Simulation summary

Within BLYP, orthorhombic YGa (Cmcm, #63) is found to have a lattice parameter a of 4.416 Å, a b of 10.997 Å and a lattice parameter c of 4.124 Å. Experimentally, it has a = 4.302, b = 10.86, c = 4.073 Å (on the paper's own axes). Within rev-vdW-DF2, cubanite (CuFe2S3) (Pnma, #62) is found to have a second-order elastic constant C33 of 97.0 GPa, a second-order elastic constant C44 of 24.4 GPa and a second-order elastic constant C66 of 15.8 GPa. orthorhombic barium nickel fluoride (Cmc2_1, #36) was studied in PBE+D3 (remark: of the electrons alone, at long wavelengths), where its optical index n equals 1.75 and its birefringence equals 0.207. Within GGA-PBEsol, β-NaFeO2-type lithium thiogallate is found to have a lattice parameter a of 6.507 Å, a b of 7.837 Å and a lattice parameter c of 6.216 Å. In the lab, LiGaS2 (Pna21) shows a = 6.513, b = 7.863, c = 6.218 Å (orthorhombic Pna21, single crystal, X-ray diffraction, on the paper's own axes).